Calculated properties

At the HISS level, WHfMoO₆ [P312, No. 149] (remark: doubtful) shows a computed E_gap of 1.2 eV.
Experimentally, TaN (P-62m) has a band gap of 0 eV (ε, hexagonal, a metal, no gap). At the HISS+SOC level, tantalum(III) nitride [P6̄2m, No. 189] shows a computed E_gap of 0.0 eV.
At the HSE level, TiAlC₂ [P3m1, No. 156] (with the lattice vectors of WAlC₂) shows a computed E_gap of 0.0 eV.
Measurements on unstrained In2O3 (bixbyite, Ia-3) find a band gap of 2.75 eV (indirect). At the GGA-PBEsol level, Rh2O3(II)-type diindium trioxide (+1.5% axial strain along [010] at fixed cross-section) shows a computed E_gap of 0.8 eV.
According to DD-RSH-CAM, BaAu2HfSe3S [P1] (on the lattice of BaAg2HfSe3S) has a computed E_gap of 1.4 eV.
As measured, unstrained AlP (F-43m) has a band gap of 2.5 eV (300 K). According to r2SCAN50, wurtzite aluminum monophosphide (+1.6% (0001) biaxial strain) has a computed E_gap of 4.8 eV.
According to rMS-RPBEl, SrAl5 [F-43m] has a computed E_gap of 0.0 eV.
According to HISS+SOC, Ba₂ReH₇ [Cm, No. 8] (-0.8% (001) biaxial strain) has a computed E_gap of 2.6 eV.
According to WC, Cd₂Al₂SiGeN₆ [P1, No. 1] has a computed E_gap of 1.8 eV.
In experiments on MgO (rock salt, Fm-3m), the band gap is 7.7 eV. According to HSE, magnesium monoxide [P3m1, No. 156] has a computed E_gap of 5.2 eV.
According to vdW-DF-cx, ZrTiW2Si2 [P4mm] has a computed E_gap of 0.0 eV.
At the r²SCAN level, HfGeN₂O [I4mm, No. 107] shows a computed E_gap of 0.4 eV.
According to LDA (VWN), HfPtSe₃Te [P3m1, No. 156] (-0.75% (0001) biaxial strain) has a computed E_gap of 0.0 eV.
At the SCAN level, LiTiRuBi [F4̄3m, No. 216] shows a computed E_gap of 0.9 eV.
At the GGA-PBEsol level, GaAl₃Sb₄ [Pmm2, No. 25] shows a computed E_gap of 0.7 eV.
At the HSE level, HfMoNiSi₂ [I4̄m2, No. 119] shows a computed E_gap of 0.0 eV.
According to HSE12s, La₂InGa₃Al₄ [Amm2, No. 38] (+1.6% axial strain along [001] at fixed cross-section) has a computed E_gap of 0.0 eV.
According to GGA-PBEsol, MoSi2-type HfPd₂ has a computed E_gap of 0.0 eV.
According to LDA, Hf2Al [P-62m] has a computed E_gap of 0.0 eV.
At the HSE level, Ti6Al3C2N [Cm] shows a computed E_gap of 0.0 eV.
At the sX-LDA level, Zn₂HgAsI₃ [Pm, No. 6] (+2.4% (010) biaxial strain, out-of-plane dimension fixed) shows a computed E_gap of 1.3 eV.
At the GW (G0W0@HSE06) level, Pb4SnS3Se2 [Imm2] (-1% biaxial strain in the (100) plane) shows a computed E_gap of 0.3 eV.
According to HISS+SOC, SnGe₂SiO₈ [Cmmm, No. 65] has a computed E_gap of 5.1 eV.
As measured, WB2 (P63/mmc) has a band gap of 0 eV (metallic, no gap). According to HISS, AlB2-type WB2 [P6/mmm] has a computed E_gap of 0.0 eV.